Calculated properties

Within BEEF-vdW, PbZn3TeSe2S in Pm is found to have a calculated VBM–CBM gap of 1.1 eV.

Cs4SSe in R-3m was studied in GGA-PBEsol, where its low-frequency dielectric constant equals 7.

Within LDA, Sr2HgI4 in R-3m (on the lattice of Ca2HgI4) (remark: without LO-TO splitting) is found to have a top zone-centre optical mode of 190 1/cm.

Sc2Pt3Al in R-3m was studied in GGA-PBEsol, where its DOS within ~0.2 eV of EF equals 0.515 states/eV per atom, its direction-averaged Drude plasma frequency equals 4.418 eV, its intraband plasma frequency ωp (E ∥ ab) equals 3.297 eV, its free-carrier plasma energy in the c direction equals 6.068 eV, its ρ × λ (directional average) equals 13.20 10⁻¹⁶ Ω m² and its resistivity–mean free path product in the basal plane equals 23.36 10⁻¹⁶ Ω m².

Within HISS, MgYGaO4 in Imma (fixed MgScGaO4 cell) is found to have a calculated direct band gap of 5.974 eV.

Ba3CaTe4 in Cmmm (-2% biaxial strain in the (001) plane) was studied in r²SCAN (remark: without LO-TO splitting), where its top zone-centre optical mode equals 155 1/cm.

ZrTiS4Br4 in C2 was studied in HSE06+D3, where its calculated VBM–CBM gap equals 2.1 eV.

sulfur dioxide in P1 (at a pressure of 0.5 GPa) was studied in r2SCAN+D3(BJ) (remark: without LO-TO splitting), where its top zone-centre optical mode equals 1313 1/cm. When SO2 (Aea2) at ambient pressure is measured, the highest zone-centre phonon is 1322 cm⁻¹ (infrared absorption).

YAuO2 in R-3m was studied in MACE-MPA-0 (machine-learned potential), where its V/N equals 17 Å³/atom.

Au3Ag2 in I4/mmm was studied in r²SCAN, where its heat of formation equals -0.1 eV atom⁻¹.

Within optB88-vdW, zinc titanium nitride in I-42d is found to have an effective mass of electrons of 0.75 m_0.

Within r²SCAN, ordered HgSe0.25Te0.75 in Pmm2 (remark: without LO-TO splitting) is found to have a top zone-centre optical mode of 153 1/cm.